First-principles data

| formula | symmetry | system | experiment | method | remark | result |
|---|---|---|---|---|---|---|
| Li2CuAs | F-43m, No. 216 | - | - | PET-OMat-S (machine-learned potential) | - | heat of formation -0.5 eV per atom |
| BaAl2GaSi | I4mm, No. 107 | - | - | vdW-DF3-opt2 | - | heat of formation -0.4 eV per atom |
| Ta4CrRu3N4 | I4mm | - | - | PET-OMat-S (machine-learned potential) | - | bulk elastic modulus 274 GPa |
| Ca2CuNiGe2 | P-4m2, No. 115 | - | - | PBEsol | - | lowest ω_opt(Γ) (< 0 if imaginary) 72.95 cm^-1; ab-plane electron-phonon resistivity at room temperature 20.70 uOhm cm; phonon-limited resistivity along the c axis at room temperature 84.19 uOhm cm; λep 0.377; electronic mean free path ℓ at room temperature 5.866 nm |
| SrTiN2 | R-3m | - | SrTiN2 (P4/nmm): band gap 1.63 eV (polycrystal, optical absorption edge) | HSE06 | doubtful | calculated band-gap energy 0.6 eV |
| Zr4CO3 | Pm-3m, No. 221 | - | - | r2SCAN | - | ρ_calc 7.212 g cm⁻³; mean NN distance 2.304 angstrom; a-axis lattice constant 4.608 angstrom; average nearest-neighbor distance around C (CN = 6) 2.304 angstrom; average nearest-neighbor distance around O (CN = 6) 2.304 angstrom |
| ScAu4 | I4/m | - | formation enthalpy -286.5 kJ/mol (high-temperature direct synthesis calorimetry) | BEEF-vdW | - | heat of formation -0.5 eV per atom |
| ZnAlSiN3 | P21, No. 4 | - | - | r2SCAN | - | atomic volume 10 A^3/atom |
| Pb3HgTe4 | P4/mmm | - | - | r2SCAN | - | heat of formation -0.4 eV per atom |
| Al4N2PSb | Pm, No. 6 | under uniaxial strain of +1.5% in the [001] direction, other dimensions fixed | - | PBEsol | - | DOS within ~0.2 eV of EF 0.125 states/eV per atom; strain energy Es 1.831 meV atom⁻¹; tension-positive uniaxial stress 2.357 GPa |
| MgSnPAs | I212121 | - | - | PET-MAD-S 1.6 (machine-learned potential) | - | heat of formation -0.4 eV per atom |
| CaSn2S3 | I4/mmm, No. 139 | - | - | LDA | - | atomic volume 23 A^3/atom |
| PbSi7C2Ge6 | Imm2, No. 44 | +1.6% [001] uniaxial strain | - | r2SCAN | - | atomic volume 19 A^3/atom |
| MnIrPtAu | Pmmm, No. 47 | - | - | PBEsol+DMFT | not the ground state | maximum PM-phase persistent d-shell moment 3.837 μ_B; max. instantaneous d moment 3.959 μ_B |
| CaVO2H | P4/mmm, No. 123 | - | - | PBEsol | not the ground state; doubtful; without LO-TO splitting | ω_max(Γ) 1734 cm^-1 |
| CsBrF6 | R-3m, No. 166 | - | - | PBEsol | - | heat of formation -1.6 eV per atom |
| Ag2ZnPbO4 | I-4 | - | - | HSE06 | - | calculated band-gap energy 0.3 eV |
| K2LiP | R3m, No. 160 | - | - | r2SCAN | - | electron band mass 0.23 m_0 |
| Si5GeSn4 | R3m | at 4 GPa | - | HSE06 | - | calculated Eg (direct) 0.361 eV |
| SrMoO4 | C2/c, No. 15 | - | - | r2SCAN | - | calculated band-gap energy 3.2 eV |
| Sn4Se3S3 | P2/m, No. 10 | - | - | HSE06 | doubtful: it includes the strain energy of another functional's geometry | heat of formation -0.3 eV per atom |
| Ca3Fe2O5 | Immm | - | - | PBEsol | doubtful | Voigt–Reuss–Hill shear modulus 80.67 GPa; E_VRH 200.1 GPa; Poisson's ratio from the Hill-averaged bulk and shear moduli 0.240; polycrystalline longitudinal sound velocity 7.288 km s⁻¹; polycrystalline shear wave velocity 4.261 km s⁻¹; θD from the mean sound velocity 620.4 K |
| CoPtF6 | R-3, No. 148 | under biaxial strain of +1.6% in the (10-10) plane | - | r2SCAN | - | lowest ω_opt(Γ) (< 0 if imaginary) 138.1 cm^-1 |
| BaCaAu2Ag2 | P-3m1 | at 8 GPa | - | r2SCAN | - | volumetric change -11.72 % |
| GaAl3P3Sb | Pmm2 | - | - | DD-RSH-CAM | - | calculated Eg (direct) 1.537 eV |
| L12 Ni3Sn | - | - | - | LDA | - | DOS within ~0.4 eV of EF 0.784 states/eV per atom |
| LaY4Cu | P4/mmm, No. 123 | constrained to the LaY4Ag lattice | - | PBEsol | - | ρ × λ parallel to the c axis 21.44 10⁻¹⁶ Ω m² |
| Mg6SnS8 | Fm-3m | - | - | TM | - | atomic volume 19 A^3/atom |
| YZrPd2Sb2 | P-3m1 | - | - | PBEsol | - | atomic volume 21 A^3/atom |
| Ti2PtPd3 | Pmm2, No. 25 | - | - | PET-OMAD-S (machine-learned potential) | - | atomic volume 15 A^3/atom |
| SrSnO3 | Cmcm, No. 63 | +0.8% [100] uniaxial strain | - | r2SCAN | - | strain energy Es 0.812 meV atom⁻¹; tension-positive uniaxial stress 2.442 GPa |
| Zr4AgIn | P2/m, No. 10 | - | - | r2SCAN | - | a-axis lattice constant 4.334 angstrom; b-axis lattice constant 4.352 angstrom; unit cell dimension c 7.257 angstrom; ρ_calc 7.468 g cm⁻³; mean NN distance 3.070 angstrom; average nearest-neighbor distance around Ag (CN = 12) 3.137 angstrom |